Calculated properties

Calculations on the (11-20) surface of TaVN2 (P-6m2) (8.5 Å film) with GGA-PBEsol (remark: doubtful) yield a largest on-site spin moment of 0.650 μB.

Calculations on chalcopyrite MgSiAs2 with HSEsol yield a computed band gap of 1.77 eV. Experiment gives it a band gap of 1.83 eV.

Calculations on ZnHg2Te3 (P1, no. 1) with r2SCAN+D4 yield a computed ε(lowest unoccupied) − ε(highest occupied) of 0.091 eV.

Calculations on a (11-20) film of TiN (about 7 Å thick) with GGA-PBEsol yield a near-Fermi-level density of states (DOS, window half-width ≈ 0.2 eV) of 0.619 states/eV per atom, a spin polarization around the Fermi energy of -4.94 % and a largest on-site spin moment of 0.308 μB.

Calculations on the (010) surface of ordered Ba0.5Sr0.5Rh2Ge2 (C2/m, no. 12) (4.2 Å slab) with GGA-PBEsol yield a near-Fermi-level density of states (DOS, window half-width ≈ 0.2 eV) of 0.648 states/eV per atom.

With r2SCAN meta-GGA, we obtain for the (010) surface of ordered In0.4Ga0.6As (Cm, no. 8) (4.1 Å slab) an ionization potential (IP) of 5.40 eV.

Calculations on the (110) surface of PtPdCo2 (Pmmm) (8.7 Å film) with WC yield a near-Fermi-level density of states (DOS, window half-width ≈ 0.2 eV) of 1.280 states/eV per atom, a spin polarization around the Fermi energy of -71.14 % and a largest on-site spin moment of 1.997 μB.

Calculations on the (11-20) surface of InN (5.3 Å slab) with vdW-DF-cx yield an ionization potential (IP) of 5.14 eV.

With PBE+D3(BJ), we obtain for the (001) surface of MgO (Fm-3m) (8.4 Å film) a computed Eg (direct) of 3.636 eV. In experiments on bulk MgO (rock-salt, Fm-3m), the band gap is 8.0 eV (approximate value).

Calculations on α-quartz-type GaAsO4 (P3121) with DFT-LDA yield a volume of 13.0 Å^3/atom. Experiment gives GaAsO4 (P3121) a volume of 13.61 Å³/atom (173 K, diffraction).

Calculations on a (11-20) surface slab of ordered In0.5Ga0.5N (around 8 Å in thickness, indices relative to the ordered structure's axes, outermost In exchanged for As) with GGA-PBEsol yield a CBM depth below vacuum of 3.91 eV.

Calculations on NiCoTiSi6 (P3m1, no. 156) with GGA-PBE yield a formation enthalpy of -0.38 eV per atom.

Calculations on the (11-20) surface of MgZn3O4 (P3m1) (6.5 Å film) with GGA-PBE yield a CBM depth below vacuum of 4.13 eV.

Calculations on PtTe2 (P-3m1, no. 164) with GGA-PBE (remark: doubtful) yield a ⟨vF⟩ of 5.256 10⁵ m/s.

Calculations on an isolated sheet of orthorhombic PdS2 (Pbca, no. 61) (2 layers thick) with rVV10 yield a CBM depth below vacuum of 4.72 eV.

With GGA-PBE, we obtain for GaAg2Li (Fm-3m, no. 225) a near-Fermi-level density of states (DOS, window half-width ≈ 0.2 eV) of 0.280 states/eV per atom and a ⟨vF⟩ of 11.84 10⁵ m/s.

Calculations on an isolated sheet of BiSb3Te5Se with GGA-PBEsol yield a formation enthalpy of -0.13 eV per atom.

Calculations on an isolated sheet of alpha-SnO (P4/nmm, no. 129) (4 layers thick) with PBE+D3(BJ) yield a cleavage energy of 0.59 J m-2.

With GGA-PBE, we obtain for the (010) surface of TlAgSe (Pnma, no. 62) (7.0 Å slab) an ionization potential (IP) of 4.74 eV.

Calculations on alpha-GeS with DFT-LDA (remark: doubtful) yield a CBM effective mass of 0.29 m_e.

With HSE06@PBE, we obtain for GaAs a computed band gap of 0.78 eV. In the lab, GaAs (F-43m) shows a band gap of 1.42 eV (cubic, direct).

With AM05, we obtain for a neutral Al vacancy (site 2 of 2) in dhcp Al (P63/mmc) (36-atom cell) a near-Fermi-level density of states (DOS, window half-width ≈ 0.4 eV) of 0.413 states/eV per atom.

Calculations on Cd4SeS3 (P-43m) with GGA-PBEsol yield a computed band gap of 0.81 eV.

With GGA-PBE, we obtain for Ga substituting for Zr in ZrWSe2Te2 (P3m1) (1 in 4) a near-Fermi-level density of states (DOS, window half-width ≈ 0.4 eV) of 0.196 states/eV per atom.